DFT results

Compound & Symmetry & System & expt. & Method & Remark & Result \\
\hline
Pd4CuAl & C2/m & - & - & DFT (r2SCAN) & - & heat of formation -0.49 eV/atom \\
orthorhombic MoCs2S4 & Pnma, No. 62 & - & - & DFT (r2SCAN) & - & heat of formation -1.19 eV/atom \\
CsPrZnSe3 & Cmcm & (010) surface & - & r²SCAN+rVV10 & - & E_surf 0.34 J/m^2 \\
TiAuAl2 & P4/mmm & - & - & r²SCAN+rVV10 & - & compression modulus 141 GPa \\
AgZn2InTe4 & I-4 & - & - & DD-r²SCANH with spin-orbit coupling & - & theoretical E_gap 1.24 eV \\
monoclinic HgAg2SiSeS3 & Cm, No. 8 & - & - & DD-RSH-CAM with spin-orbit coupling & - & theoretical E_gap 1.67 eV \\
triclinic OsGa7Cu8O16 & P1, No. 1 & - & - & DFT (r2SCAN) & - & compression modulus 108 GPa \\
weberite-type TaLa3O7 & - & (1 0 1)-oriented surface & - & r²SCAN+rVV10 & - & χ (semilocal DFT) 2.13 eV; E_vac − E_VBM (semilocal DFT) 6.07 eV \\
rhombohedral Al8TiC7 & R-3m, No. 166 & - & - & hybrid DFT (HSE06) & - & theoretical E_gap 0.30 eV \\
O3-NaScO2 & R-3m & - & - & DFT (r2SCAN) & - & heat of formation -3.11 eV/atom \\
orthorhombic SbAsSe3 & Pnma, No. 62 & (0 0 1)-oriented surface & - & DFT (r2SCAN) & - & VBM depth below vacuum 5.35 eV \\
BaMn2Si2O7 & C2/c & - & - & r²SCAN+U & - & total magnetic moment per atom 0.00 μB/atom \\
cubic TaTl3S4 & I-43m, No. 217 & - & band gap = 2.7 eV (optical absorption edge), optical gap = 2.6 eV (optical transmittance edge) & hybrid DFT (HSE06) & - & theoretical Eg (direct) 3.27 eV; bandgap calculated with spin–orbit coupling (SOC) 2.68 eV \\
moganite (SiO2) & C2/c & interstitial F & - & r²SCAN, against HSE06's band edges & - & deepest defect transition level, from the nearer of the VBM and CBM 3.36 eV; acceptor level position above Ev 3.36 eV \\
monoclinic In2Te2Se & Cc, No. 9 & V_Se⁰ center, Se-rich chemical potentials & - & r²SCAN+rVV10 & - & defect formation energy 1.41 eV \\
monoclinic BiY5Te5 & Cm, No. 8 & - & - & r²SCAN+rVV10 & - & elastic shear modulus 33 GPa; elastic modulus (E) 80 GPa \\
rhombohedral Zr4BN3 & R-3m, No. 166 & (01-18)-oriented surface & - & DFT (r2SCAN) & on (01−18), next to B and Zr & energy barrier for dissociating gaseous H2 on the surface (r²SCAN) 0.055 eV; H2 dissociation barrier relative to the adsorbed molecule at the r2SCAN level 0.26 eV; energy of the H2 dissociation transition state with the r2SCAN functional 0.06 eV; final-state energy for H2 dissociation onto adjacent sites (r2SCAN) -0.99 eV \\
orthorhombic CuSi & Immm, No. 71 & (1 1 0)-oriented surface & - & DFT-PBEsol & - & workfunction 4.78 eV \\
Hf4AlC3 & P63/mmc & - & - & DFT (r2SCAN) & - & volume 14.6 Å³ per atom \\
HgGa2Te2 & R-3m & - & - & vdW-DF3-opt2 & - & theoretical E_gap 0.11 eV \\
orthorhombic CuLu2KS4 & Cmcm, No. 63 & - & - & an optimally tuned hybrid (PBE-based, with a spin-orbit correction) & - & theoretical Eg,dir − Eg,fund (OT hybrid functional) 0.18 eV \\
monoclinic ZrNa2S3 & C2/m, No. 12 & - & - & derived from HSE06, and from the study of self-trapping (r²SCAN, with the carrier's self-interaction removed), with any spin-orbit correction & - & theoretical electron polaron level relative to the valence band maximum, with any spin-orbit correction to Eg 1.93 eV \\
cubic Rh7Ge & Fm-3m, No. 225 & - & - & DFT (r2SCAN) & - & proportion of the equilibrium crystal habit covered by {100} faces 9.8 % \\
orthorhombic Cu2Ir4B3 & Amm2, No. 38 & - & - & DFT (r2SCAN) & - & total magnetic moment per atom 0.00 μB/atom \\
tetragonal Ga2NiCo & P4/mmm, No. 123 & - & - & DFT (r2SCAN) & - & elastic shear modulus 72 GPa; elastic modulus (E) 191 GPa \\
rhombohedral ordered Hf0.75Zr2.25O & R32, No. 155 & - & - & DFT (r2SCAN) & - & crystal elongation from the Wulff construction 1.06; degree of flatness of the equilibrium particle shape 1; Wulff-shape surface energy Σγ_hkl A_hkl/ΣA_hkl 1.894 J/m^2; formation energy ΔEf for a 5 nm crystallite -1.240 eV/atom; Wulff shape sphericity Ψ 0.95 \\
orthorhombic ordered Sr0.5Ca0.5CO3 & Pmc2_1, No. 26 & - & - & r²SCAN+rVV10 & - & compression modulus 75 GPa \\
rock-salt ZnO & Fm-3m & - & ZnO (P63mc): Young's modulus = 120 GPa (303 K); ZnO (zincite, P63mc): shear modulus = 44.2 GPa (polycrystal, 298 K, 99% dense, ultrasonic interferometry) & r²SCAN+rVV10 & - & elastic shear modulus 78 GPa; elastic modulus (E) 206 GPa \\
cubic IrCr3N & Pm-3m, No. 221 & (1 0 0)-oriented surface & - & DFT (r2SCAN) & - & H adsorption energy (r2SCAN) -0.64 eV; ΔE_ads(CO) at the r²SCAN level -2.353 eV; r²SCAN adsorption energy difference ΔE_H − ΔE_CO 1.71 eV \\
cubic BiHoBa2O6 & Fm-3m, No. 225 & - & - & DFT (r2SCAN) & - & mass density 7.82 g/cm^3; E_hull (compound itself excluded from the hull) 5 meV per atom \\
monoclinic Rh2Nb4Te13 & C2/m, No. 12 & - & - & r²SCAN+D4 & - & heat of formation -0.47 eV/atom \\
monoclinic ordered KTe0.5S1.5 & P2_1/c, No. 14 & - & - & r²SCAN+rVV10 & - & total magnetic moment per atom 0.00 μB/atom \\